Simulation summary

At the PBEsol level, hexagonal ZrAu2Al (space group P63/mmc) (under biaxial strain of -2.4% in the (0001) plane) shows a volume of 17.7 Å³/atom. According to SevenNet-0 (machine-learned potential), orthorhombic CaN6 (space group Fddd) (under biaxial strain of -3.6% in the (100) plane) has a volume of 13.1 Å³/atom. At the PBEsol level, NiAu8 (space group I4/mmm) (+1% uniaxial strain along [100]) shows a volume of 16.3 Å³/atom. At the PBEsol level, cubic Ta2CrMn (space group Fm-3m) shows a volume of 14.1 Å³/atom. At the r²SCAN level, rhombohedral Sr2PtAl (space group R3m) (under biaxial strain of +2.4% in the (0001) plane) shows a volume of 35.0 Å³/atom. At the MACE-MPA-0 (machine-learned potential) level, cubic Cs2LiYI6 (space group Fm-3m) (+2% uniaxial strain parallel to [110]) shows a volume of 44.9 Å³/atom. At the PET-MAD-S 1.6 (machine-learned potential) level, OsSn2 (space group I4/mcm) (-1.5% uniaxial strain along [100]) shows a volume of 19.5 Å³/atom. At the vdW-DF3-opt1 level, trigonal K2SrPbSi2O7 (space group P3) shows a volume of 16.4 Å³/atom. According to r²SCAN, rhombohedral PbB2ZrO6 (space group R-3) (under 4 GPa pressure) has a volume of 12.0 Å³/atom. According to SevenNet-l3i5 (machine-learned potential), tetragonal Sc5Co4Ga (space group P4/mmm) (+1.6% uniaxial strain parallel to [100]) has a volume of 16.2 Å³/atom. According to PBEsol, monoclinic CoPt4Ni3Si4 (space group Pm) (under biaxial strain of -1.5% in the (001) plane) has a volume of 12.4 Å³/atom. At the PBEsol level, CuSn2Sb3 (space group Cc) shows a volume of 31.2 Å³/atom. According to r²SCAN+SOC, trigonal Lu3C2 (space group P-3m1) has a volume of 18.9 Å³/atom. At the r²SCAN+rVV10 level, monoclinic C6H4N2Se (space group P21/c) (under 1.5 GPa pressure) shows a volume of 10.7 Å³/atom. Measurements on C6H4N2Se (P21/c) at ambient pressure find a volume of 12.63 Å³/atom (291 K, diffraction). At the PBEsol level, rhombohedral B2Al5As4P3 (space group R3m) shows a volume of 19.2 Å³/atom. At the optB88-vdW level, La2Au6Al (space group P-3m1) shows a volume of 21.8 Å³/atom. At the GFN1-xTB (tight binding) level, hexagonal MoSe2 (space group P-6m2) (under 0.5 GPa pressure) (remark: doubtful: it relaxed to a cell whose proportions differ from the given one's by over 8%) shows a volume of 21.5 Å³/atom. According to HSE06, trigonal RbAg2TlSe2 (space group P-3m1) (P-3m1 configuration, 62% heteroatomic pairs) has a volume of 28.7 Å³/atom. According to PBEsol, orthorhombic ScPdGa (space group Pnma) has a volume of 16.9 Å³/atom. At the HSE06 level, β-TaNO (space group P21/c) (under 10 GPa pressure) shows a volume of 10.3 Å³/atom. Experimentally, TaNO (P21/c) at ambient pressure has a volume of 10.76 Å³/atom (diffraction). At the PET-OMAD-S (machine-learned potential) level, orthorhombic GaAl5As6 (space group Pmm2) (under biaxial strain of +2.4% in the (001) plane) shows a volume of 23.4 Å³/atom. At the rVV10 level, C3H9ClPb (space group P21/m) (at 4 GPa) shows a volume of 9.3 Å³/atom. At the r²SCAN level, monoclinic Sn6Te5Se (space group C2/m) shows a volume of 31.4 Å³/atom. At the PBEsol level, triclinic HfSiGe2O8 (space group P-1) (P-1 configuration, 50% heteroatomic pairs) shows a volume of 9.8 Å³/atom. According to PBEsol, rhombohedral Fe6IrAl (space group R-3m) has a volume of 11.8 Å³/atom. According to PBEsol, monoclinic Al5BNP3As2 (space group Pm) has a volume of 17.6 Å³/atom. According to vdW-DF2, orthorhombic LiMgLa2Ru2Si4 (space group C222) (under biaxial strain of +3% in the (001) plane) has a volume of 20.5 Å³/atom. At the PBEsol level, tetragonal Mg2AlO4 (space group I4/mmm) shows a volume of 9.9 Å³/atom. According to r²SCAN, rhombohedral InSc2Al4N7 (space group R3m) has a volume of 12.3 Å³/atom. According to MACE-MPA-0 (machine-learned potential), orthorhombic ScGa (space group Pnma) has a volume of 20.1 Å³/atom. In the lab, ScGa (Cmcm) shows a volume of 19.98 Å³/atom (diffraction). According to PET-OMAD-S+D3(BJ) (machine-learned potential), rhombohedral Na4CdAs2 (space group R-3m) has a volume of 26.3 Å³/atom. According to r²SCAN, tetragonal ScAuPd (space group P4/mmm) has a volume of 17.6 Å³/atom.